{"formula": "Hf3ZrC2Te2", "sg": "P3m1", "xc": "SCAN", "average DOS within approximately ±0.4 eV of the Fermi level [states/eV per atom]": 0.229}
{"formula": "ordered Al0.75In0.25Se", "sg": "Cm, monoclinic", "xc": "DFT (LDA)", "harmonic average of the effective mass of holes over crystal directions [mₑ]": 0.306}
{"formula": "InGa2N2As", "sg": "P3m1", "case": "neutral Ga vacancy (next to 1 N), 24-atom cell, from the pure elements", "xc": "optB88-vdW", "remark": "doubtful: it includes the strain energy of another functional's geometry", "energy of formation [eV]": 0.97}
{"formula": "Hf2NbVN4(010) surface", "sg": "Cm, monoclinic", "case": "film thickness 7.8 Å", "xc": "DFT-r2SCAN", "surface energy [J/m^2]": 2.70}
{"formula": "tetragonal yttrium dicarbide", "sg": "I4/mmm, tetragonal", "case": "N on the C site, 1-in-16 replacement", "xc": "DFT-PBEsol", "average DOS within approximately ±0.4 eV of the Fermi level [states/eV per atom]": 0.253}
{"formula": "PuH3 (plutonium trihydride)", "sg": "P6_3/mmc, hexagonal", "case": "C on the H site (9-fold site), with 5.56% carbon", "xc": "DFT-HSE06", "remark": "not the ground state", "average DOS within approximately ±0.4 eV of the Fermi level [states/eV per atom]": 0.018, "total spin moment m_s of the cell [Bohr magnetons]": 27, "largest atomic spin magnetic moment [Bohr magnetons]": 4.146}
{"formula": "Ge2Bi2STe4", "sg": "R3m, rhombohedral", "case": "neutral S-on-Te antisite defect (next to 3 Bi), supercell size: 36 atoms, reference: pure elements", "xc": "SevenNet-l3i5 (machine-learned potential)", "remark": "doubtful: it includes the strain energy of another functional's geometry", "energy of formation [eV]": -0.15}
{"formula": "Hf2ZrC2", "sg": "R-3m", "case": "B substituting for C, 1 in 14", "xc": "DFT-PBEsol", "average DOS within approximately ±0.4 eV of the Fermi level [states/eV per atom]": 0.490}
{"formula": "MoIrSi", "sg": "Pnma, orthorhombic", "case": "neutral Mo-on-Ir antisite defect, supercell size: 24 atoms, reference: pure elements", "xc": "DFT-HSE06", "remark": "doubtful: it includes the strain energy of another functional's geometry", "energy of formation [eV]": 1.51}
{"formula": "BeCd2HgTe4", "sg": "I-42m, tetragonal", "xc": "DFT-HSE06", "average volume per atom [Å^3/atom]": 31.5}
{"formula": "W2Mo", "sg": "Cmmm, orthorhombic", "case": "neutral W vacancy (next to 4 Mo and 4 W), 24-atom supercell, W-rich conditions", "xc": "PET-OMAD-S (machine-learned potential)", "energy of formation [eV]": 3.36}
{"formula": "YVSe4", "sg": "I41/a", "xc": "DFT-r2SCAN", "remark": "doubtful: the cell is unstable against strain in DFT", "bulk elastic modulus [GPa]": 62}
{"formula": "SrSnO3 (strontium stannate)", "sg": "Imma, orthorhombic", "case": "Re on the Sr site, 1-in-8 replacement", "experiment": "undoped SrSnO3 (Pnma): band gap 3.9 eV (powder, 295 K, UV-Vis-NIR reflectance)", "xc": "DD-PBE0", "remark": "doubtful: the moment doesn't fit the electron count, so bands are partly filled on this k-mesh", "calculated largest E_g near the Fermi energy [eV]": 1.329, "calculated energy separation between the highest filled and lowest empty states [eV]": 0.000, "total spin moment m_s of the cell [Bohr magnetons]": 3.25, "largest atomic spin magnetic moment [Bohr magnetons]": 2.256}
{"formula": "SrNi6P2", "sg": "P4/mmm, tetragonal", "case": "neutral Ni vacancy (14-fold site), periodic cell with 36 atoms", "xc": "DFT-r2SCAN", "mean outward displacement of first-shell atoms from the defect site [Å]": -0.045, "greatest distance moved by any host atom [Å]": 0.112}
{"formula": "V2O5 (vanadium pentoxide)", "sg": "P2_1/c, monoclinic", "case": "sheet, 1 layer thick", "experiment": "bulk V2O5 (Pmmn): smallest direct gap 2.3 eV (powder, diffuse reflectance)", "xc": "N12", "calculated minimum direct band gap [eV]": 2.296}
{"formula": "PbSnSe2", "case": "neutral Pb-on-Sn antisite defect in a sheet, supercell size: 36 atoms, reference: pure elements", "xc": "DFT-HSE06", "remark": "doubtful: it includes the strain energy of another functional's geometry", "energy of formation [eV]": -0.19}
{"formula": "ZnP2O4H4", "sg": "Pmma, orthorhombic", "case": "neutral interstitial P, supercell size: 44 atoms, reference: pure elements", "xc": "optB88-vdW", "remark": "doubtful: it includes the strain energy of another functional's geometry", "energy of formation [eV]": 1.28}
{"formula": "As4S3Te3", "case": "sheet", "xc": "r²SCAN+D3(BJ)", "remark": "doubtful", "E_vac − E_VBM [eV]": 6.02}
{"formula": "ScTi2Sb", "sg": "Cmcm, orthorhombic", "xc": "DFT-r2SCAN", "average DOS within approximately ±0.2 eV of the Fermi level [states/eV per atom]": 0.848}
{"formula": "ordered Ga0.4Al0.6As0.6Sb0.4", "sg": "I-4m2, tetragonal", "xc": "DFT-r2SCAN", "ΔE_f [eV atom⁻¹]": -0.38}
{"formula": "CuGeSiP3", "sg": "Cm, monoclinic", "xc": "PET-OMAD-S (machine-learned potential)", "Voigt–Reuss–Hill shear modulus [GPa]": 44.57, "Young's modulus (Voigt–Reuss–Hill average) [GPa]": 115.5, "Poisson's ratio (Voigt–Reuss–Hill average)": 0.296, "longitudinal acoustic velocity (polycrystalline average) [km s⁻¹]": 6.289, "shear sound speed (polycrystalline) [km s⁻¹]": 3.386, "Θ_D (elastic) [K]": 427.0}
{"formula": "Sc4SbBi3", "sg": "P2/c", "case": "(110) surface, 10.6 Å film", "xc": "HISS", "remark": "doubtful: it includes the strain energy of another functional's geometry", "surface energy [J/m^2]": 0.80}
{"formula": "ZrPtGe(001) surface", "sg": "Pnma, orthorhombic", "case": "film thickness 15.3 Å", "xc": "optB86b-vdW", "average DOS within approximately ±0.2 eV of the Fermi level [states/eV per atom]": 0.467}
{"formula": "ordered InP0.5As0.5", "sg": "P3m1, trigonal", "case": "neutral As vacancy (site 1 of 4), supercell size: 48 atoms, reference: pure elements", "xc": "DFT-HSE06", "remark": "doubtful: it includes the strain energy of another functional's geometry", "energy of formation [eV]": 2.99}
{"formula": "BeCu2SnS4", "sg": "C2, monoclinic", "xc": "DFT-HSE06", "calculated bandgap [eV]": 1.80}
{"formula": "SrBi2O4", "sg": "C2/m, monoclinic", "case": "Na on the Bi site (site 2 of 2), 1-in-8 replacement", "xc": "rVV10", "remark": "doubtful: the moment doesn't fit the electron count, so bands are partly filled on this k-mesh", "calculated largest E_g near the Fermi energy [eV]": 1.632, "calculated energy separation between the highest filled and lowest empty states [eV]": 0.000}
{"formula": "GeAs2Te4", "sg": "R-3m", "experiment": "a = 4.083, c = 40.38 Å (trigonal)", "xc": "r²SCAN+rVV10", "cell length a [Å]": 4.085, "unit-cell parameter c [Å]": 40.28}
{"formula": "La3AlTl3Sn2", "sg": "Cm, monoclinic", "xc": "DFT-PBEsol", "average volume per atom [Å^3/atom]": 28.4}
{"formula": "double perovskite LiLa2MoO6", "case": "neutral O vacancy (site 3 of 3), periodic cell with 40 atoms", "xc": "DFT-r2SCAN", "calculated largest E_g near the Fermi energy [eV]": 1.913, "calculated energy separation between the highest filled and lowest empty states [eV]": 0.366}
{"formula": "MoIr4Cu3Al4(100) surface", "sg": "C2, monoclinic", "case": "film thickness 4.1 Å", "xc": "DFT-HSE06", "remark": "doubtful: it includes the strain energy of another functional's geometry", "surface energy [J/m^2]": 2.34}
{"formula": "WO2Cl2 (tungsten dichloride dioxide)", "case": "S on the Cl site in a sheet, with 12.5% sulfur", "xc": "HISS", "remark": "doubtful", "E_vac − E_VBM [eV]": 8.27}
{"formula": "Mg4Sc5Al(110) surface", "sg": "P4/mmm, tetragonal", "case": "film thickness 5.0 Å", "xc": "DFT-r2SCAN", "workfunction [eV]": 3.68}